| Formula | Symmetry | System | Theory | Remark | Result | experiment |
|---|---|---|---|---|---|---|
| palmierite-type Ba3Nb2O8 | R-3m | - | HSE06 hybrid DFT | - | calculated E_g^dir 6.225 eV | - |
| NiIr7 | Fm-3m | - | r²SCAN+rVV10 | - | electronic DOS in a window of about ±0.2 eV centered on the Fermi energy 0.791 states/eV per atom; near-E_F spin polarization -9.22 %; largest single-site spin moment (m_max) 1.115 μB | - |
| KY2NbO6 | C2/m | in the KLa2NbO6 lattice | GGA-PBEsol | - | calculated E_g^dir 3.692 eV | - |
| zinc blende InSb | - | - | SOGGA | - | V/N 34.3 Å^3/atom | volume = 33.98 Å³/atom (diffraction) |
| Ca2LaInO | P4/mmm | - | r2SCAN meta-GGA | - | V/N 24.3 Å^3/atom | - |
| Mg2Zn2STe3 | Pmm2 | - | r2SCAN meta-GGA | - | m_h* (harmonic average over directions) 0.505 mₑ; frequency of the highest optical mode at Γ in the computed cell 338.7 cm^-1; energy relative to the composition-weighted average of Mg4STe3 and Zn4STe3 in their Pmm2 forms 18.43 meV/atom | - |
| K2TlAsCl6 | R3 | +1.6% biaxial strain parallel to (11-20), zero out-of-plane strain | r2SCAN meta-GGA | - | elastic strain energy 1.941 meV/atom; average in-plane stress (tensile positive) 0.594 GPa | - |
| WCoPtNi | P-1 | - | MACE-MPA-0 (machine-learned potential) | - | frequency of the highest optical mode at Γ in the computed cell 242.2 cm^-1 | - |
| NbRuIrCo | Pmmm | - | vdW-DF-C09 | - | lowest optical-branch frequency at the BZ center (negative for an imaginary mode) 146.6 cm^-1 | - |
| Sr2ZnSi | Amm2 | - | GGA-PBEsol | - | V/N 28.6 Å^3/atom | - |
| AsP | P-3m1 | - | r²SCAN+D4 | - | calculated band gap 0.00 eV | AsP (alloy, Cmce): band gap = 0.23 eV (FTIR absorption) |
| MoS2 | P42/mnm | - | DFT-LDA | - | V/N 17.7 Å^3/atom | MoS2 (R3m): volume = 17.61 Å³/atom (diffraction) |
| LiCa2AgBr6 | R3 | - | sX-LDA | - | calculated band gap 4.42 eV | - |
| CaNiZnAl2 | I4mm | - | HSE06 hybrid DFT | without LO-TO splitting | maximum zone-center phonon frequency (no LO-TO splitting) 313 cm^-1 | - |
| TaSn | I4/mmm | - | r2SCAN meta-GGA | - | electronic DOS in a window of about ±0.4 eV centered on the Fermi energy 0.654 states/eV per atom; frequency of the highest optical mode at Γ in the computed cell 191.7 cm^-1 | - |
| Al4SiGe3P4 | Cm | - | HSE06 hybrid DFT | - | formation energy per atom -0.42 eV atom⁻¹ | - |
| MgTaAu2 | I4/mmm | - | PET-OMat-S (machine-learned potential) | without LO-TO splitting | maximum zone-center phonon frequency (no LO-TO splitting) 243 cm^-1 | - |
| In3GaAl2Sb6 | Pmm2 | - | r2SCAN meta-GGA | - | calculated band gap 0.58 eV | - |
| ScZrRuFe | F-43m | -2.25% biaxial strain parallel to (001), zero out-of-plane strain | LAK | - | electronic DOS in a window of about ±0.2 eV centered on the Fermi energy 0.419 states/eV per atom; mean magnitude of the group velocity on the Fermi surface 6.374 10⁵ m/s | - |
| NbSi4C5 | P3m1 | - | MACE-MPA-0 (machine-learned potential) | - | lowest optical-branch frequency at the BZ center (negative for an imaginary mode) 87.53 cm^-1 | - |
| SiS2 | Pnnm | - | PET-MAD-S 1.6 (machine-learned potential) | - | V/N 17.4 Å^3/atom | SiS2 (I-42d): volume = 21.34 Å³/atom (diffraction) |
| HfTiNiW3 | R3m | - | PET-OMat-S (machine-learned potential) | - | S-wave velocity of the polycrystalline material 2.264 km s⁻¹; elastic Debye temperature θ_D 295.6 K | - |
| BaSrPtZn | R3m | - | r2SCAN meta-GGA | - | electron-phonon resistivity at 300 K 37.4 uOhm cm | - |
| TaNb3BiN3 | Cm | - | DFT-LDA | - | formation energy per atom -0.91 eV atom⁻¹ | - |